Computed values

MVS predicts that the (100) surface of BaMg5Au2 (space group Immm) (10.8 Å film) has a work function of 3.22 eV.

SevenNet-0 (machine-learned potential) gives orthorhombic PtAg$_3$HgCu$_3$ (space group Pmmm, No. 47) a volume of 16.0 Å³ per atom.

PBEsol+SOC gives the (0001) surface of U2N3 (space group P-3m1) (5.7 Å film) a surface energy of 1.31 J/m².

PET-OMAD-S (machine-learned potential) predicts that monoclinic MgZnPbSnTe$_4$ (space group P2/m, No. 10) has a volume of 28.0 Å³ per atom.

r2SCAN+SOC predicts that the point defect Zn$_{\mathrm{In}}$ (site 2 of 5) in tetragonal Sr$_2$MgIn$_7$ (space group P$\bar{4}$m2, No. 115) (1 out of 28) has a density of states within about 0.4 eV of the Fermi level of 0.264 states/eV per atom.

Experiment gives undoped MgSiP2 (chalcopyrite, I-42d) a band gap of 2.03 eV (298 K, pseudodirect, E perpendicular to c, photoconductivity). r2SCAN+rVV10 predicts that Ni substituting for Si in chalcopyrite MgSiP2 (space group I-42d) (1 in 16) has a calculated widest gap near the Fermi level of 0.605 eV and a calculated gap between filled and empty levels of 0.127 eV.

In the lab, undoped Mg2PN3 (Cmc21) shows a band gap of 5.3 eV (powder, N K-edge X-ray emission and absorption spectroscopy). DD-RSH-CAM predicts that the point defect B$_{\mathrm{P}}$ in wurtzite-derived Mg$_2$PN$_3$ (1 out of 6) has a calculated widest gap near the Fermi level of 3.166 eV, a calculated gap between filled and empty levels of 1.337 eV, a net spin moment of the cell of 2 μB and a largest spin moment on one atom of 0.605 μB.

r2SCAN gives a (100) slab of orthorhombic Ti$_3$W$_4$ (space group Fmm2, No. 42) (7.9 Å thin film) a surface energy of 3.01 J/m².

mBEEF gives tetragonal Sc$_2$Pd$_2$Pb (space group P4/mbm, No. 127) a density of states within about 0.4 eV of the Fermi level of 0.523 states/eV per atom.

r2SCAN predicts that a (100) slab of tetragonal LuFe$_2$Si$_2$ (space group I4/mmm, No. 139) (7.7 Å thin film) (remark: doubtful) has a work function of 4.47 eV.

When SrO (Fm-3m) is measured, the band gap is 5.7 eV. B3PW91 gives rock-salt strontium monoxide (space group Fm$\bar{3}$m, No. 225) a calculated widest gap near the Fermi level of 5.083 eV and a calculated gap between filled and empty levels of 5.083 eV.

BEEF-vdW predicts that the point defect V$_{\mathrm{As}}$ (q = 0) (site 2 of 5) in triclinic In$_6$Ga$_2$P$_3$As$_5$ (space group P1, No. 1) (32-atom cell, μ$_i$ = μ$_i$(pure element)) (remark: doubtful: it includes the strain energy of another functional's geometry) has a formation energy of 1.68 eV.